La3Ga5O12 (Ia-3d), temperature: 300
functional: Boltzmann equation in PET-MAD, on a structure that the potential relaxed and DFT didn't
mean lattice thermal conductivity at 300 K by the Boltzmann equation in a learned potential: 6.72 W/(m K)
lattice thermal conductivity in its best direction at 300 K by the Boltzmann equation in a learned potential: 6.72 W/(m K)
lattice thermal conductivity in its worst direction at 300 K by the Boltzmann equation in a learned potential: 6.72 W/(m K)
ratio of the best direction's lattice thermal conductivity to the worst's at 300 K by the Boltzmann equation in a learned potential: 1.00
mean lattice thermal conductivity with one isotope of each element at 300 K by the Boltzmann equation in a learned potential: 6.72 W/(m K)
mean width of the phonons, as a share of their frequency, at 300 K by the Boltzmann equation in a learned potential: 1.98 %

Mo₁₀Si₅P (No. 97)
functional: r2SCAN
density: 8.31 g/cm³
energy above competing phases: 44 meV/atom
cohesive energy: 5.57 eV/atom
states at Fermi level: 0.64 per eV per atom

SbNOF6 (I213)
functional: r2SCAN+rVV10
shear modulus: 12 GPa
Young's modulus: 32 GPa

Tl4CdNb2O8 (C2/m)
functional: HSE06
calculated least direct gap: 3.19 eV
calculated band gap with spin-orbit coupling: 3.13 eV
density: 6.24 g/cm³
energy above competing phases: 24 meV/atom

NdZnPO (No. 166)
functional: HSE06
remark: 4f moments left out
net magnetic moment: 0.00 μB per atom
measured: saturation moment per atom 0.42 μB (trigonal rhombohedral bilayer triangular lattice, single crystal, in a saturating field, magnetization)

TlSc₃Te₅ (No. 12)
functional: HSE06
calculated band gap: 1.13 eV

ScTa₂CN₂ (No. 166)
functional: revTPSS
density: 11.44 g/cm³
states at Fermi level: 0.43 per eV per atom

TiVC₂ (No. 194)
functional: r2SCAN
net magnetic moment: 0.15 μB per atom

YAlH₆ (No. 166)
functional: Meep, on r2SCAN+rVV10 with the gap of HSE06
efficiency of a flat lens's zone at 532 nm: 60 %

WO₃ (No. 227)
functional: r2SCAN, of the electrons alone, at long wavelengths
birefringence: 0.000
refractive index: 2.310
measured: WO3 (P21/c): size of the birefringence 0.42 (single crystal, 298 K, maximum birefringence, modified Chaulnes method), refractive index 2.3

V2B2C (R-3m)
functional: linear response in r2SCAN
electron-phonon coupling λ in r2SCAN: 0.99

NH₄In₈(PH₄)I₁₀ (No. 6)
functional: r2SCAN+rVV10
formation energy: -0.41 eV per atom

ScMg₃Al₅C₆ (No. 8)
functional: r2SCANh
electronic permittivity: 8.14
lowest optical vibration at Γ: 146 cm⁻¹
highest vibration at Γ, with the longitudinal shift: 819 cm⁻¹

LiY₆Al₃S₁₄ (No. 143)
functional: HSE06
calculated band gap: 3.44 eV

PbSb2Te4 (R-3m), carriers: holes, per-atom: 0.05
functional: r2SCAN
superconducting temperature with 0.05 holes per atom in r2SCAN: 0.3 K
superconducting temperature by anisotropic theory with 0.05 holes per atom in r2SCAN: 0.4 K
electron-phonon coupling λ with 0.05 holes per atom in r2SCAN: 0.41
logarithmic mean energy of the phonons that couple with 0.05 holes per atom in r2SCAN: 7.5 meV

Sr₃ScRhO₆ (No. 167)
functional: a fit to the RPA's screening (on r2SCAN's bands)
inverse range of the screening: 1.43 Å⁻¹

HfSnO₄ (No. 13), temperature: 300, grain: 20
functional: r2SCAN
lattice thermal conductivity in its best direction at 300 K by the Boltzmann equation in r2SCAN: 19.13 W/(m K)
mean lattice thermal conductivity with one isotope of each element at 300 K by the Boltzmann equation in r2SCAN: 16.84 W/(m K)
share of the heat-carrying phonons' scattering that is by four-phonon collisions at 300 K by the Boltzmann equation in r2SCAN: 2.7 %
free path beyond which half of the heat is carried at 300 K by the Boltzmann equation in r2SCAN: 82.7 nm
lattice thermal conductivity along a at 300 K by the Boltzmann equation in r2SCAN: 17.92 W/(m K)
lattice thermal conductivity along b at 300 K by the Boltzmann equation in r2SCAN: 13.14 W/(m K)

CaLaO₂ (No. 227)
functional: r2SCAN
net magnetic moment: 0.00 μB per atom

FeO2 (P42/mnm)
functional: r2SCAN+U
largest atomic moment: 3.28 μB
magnetisation: 0.00 T
lead of parallel spins over the best other order: -101 meV per magnetic atom

NH₄Na₂Tl₃Be₂InAlF₁₄ (No. 1)
functional: HSE06
calculated least direct gap: 4.71 eV

stannite Cu₂ZnSiTe₄, temperature: 300
functional: r2SCAN
lattice thermal conductivity along c at 300 K by the Boltzmann equation in r2SCAN: 7.34 W/(m K)

Ba₂AuP (111) surface (No. 225)
functional: r2SCAN+rVV10
surface energy: 0.67 J/m²

MgReC₂ (No. 194)
functional: r2SCAN
volume: 10.4 Å³ per atom

LiGaTi₂O₆ (No. 12)
functional: DD-r2SCANH with spin-orbit coupling
excess of the least direct gap over the band gap by DD-r2SCANH: 0.24 eV